## Ba3ZnS4 (space group No. 167)
MACE-MPA-0 (machine-learned potential) results
Hill-averaged shear modulus GH: 20.63 GPa
Hill-averaged Young's modulus: 52.21 GPa
single-crystal elastic constant C11: 71.51 GPa
single-crystal elastic constant C12: 24.38 GPa
single-crystal elastic constant C13: 20.97 GPa
single-crystal elastic constant C33: 60.25 GPa

## Mn5Au (space group No. 189)
DFT-r2SCAN results
remark: doubtful: two programs disagree under PBEsol
single-crystal elastic constant C33: 185.5 GPa

## Hf3Pt2S7Se3 (space group No. 156)
HSE06+D3 results
cell volume per atom: 21.9 Å3/atom

## defect pyrochlore lead metastannate, external pressure of 2 GPa
DFT-PBEsol results
cell volume per atom: 14.7 Å3/atom
lab value: PbSnO3 (Fd-3m) at ambient pressure: volume 15.39 Å³/atom (diffraction)

## Mg2Pb3SnS6 (space group P3m1)
TM results
D(E) averaged from about 0.4 eV below to about 0.4 eV above EF: 0.051 states/eV per atom

## NpGa3 (space group No. 123), +2.25% uniaxial deformation along [110]
DFT-r2SCAN results
remark: not the ground state
net magnetic moment μ: 0.00 μB per atom

## ZnTiGa2 (space group No. 123)
DFT-r2SCAN results
computed energy band gap: 0.00 eV

## Pb5S2SeTe2 (space group No. 107)
DFT-PBEsol results
harmonic mean of the directional hole effective masses: 0.230 m0